O₄SiSn (space group F4̄3m, no. 216) by GW (G₀W₀@PBE) => calculated E_g (direct) 6.090 eV
AlInN₁₀Sc₈ (space group R3̄m, no. 166), under 9 GPa by HSE06 => calculated E_g (direct) 2.295 eV
1T-HfSe2 (space group P-3m1) by PBE0 => calculated E_g (direct) 2.900 eV; vs lab value: smallest direct gap = 2.02 eV (1T, reflectivity)
defect chalcopyrite Ga₂HgSe₄, uniaxial [001] strain of -1.5% by LDA => calculated E_g (direct) 0.870 eV; vs lab value: unstrained Ga2HgSe4 (thiogallate, I-4): smallest direct gap = 1.95 eV (300 K, optical)
CaAl2TiO6 (space group I-42m) by RPBE => calculated E_g (direct) 1.555 eV
Al₂AsO₈P (space group P222, no. 16) by r2SCAN => calculated E_g (direct) 4.194 eV
brookite O₂Ti by HSEsol => calculated E_g (direct) 3.836 eV; vs lab value: band gap = 3.2 eV (brookite, approximate)
wurtzite CdS (space group P6₃mc, no. 186), uniaxial [112̄0] strain of -1.6% by WC => calculated E_g (direct) 1.220 eV; vs lab value: unstrained CdS (greenockite, P63mc): band gap = 2.4 eV
Br₃ClNa₄ (space group Pm3̄m, no. 221) by PBEsol+D3 => calculated E_g (direct) 4.368 eV
Al₂LaLuO₆ (space group R32, no. 155), (0001)-plane biaxial strain: +1.2% by PBEsol => calculated E_g (direct) 4.913 eV
orthorhombic perovskite KNbO₃ by PBE0@PBE => calculated E_g (direct) 5.296 eV
Mg₃O₄Zn (space group R3̄m, no. 166), (0001)-plane biaxial strain: -3% by r2SCAN => calculated E_g (direct) 4.055 eV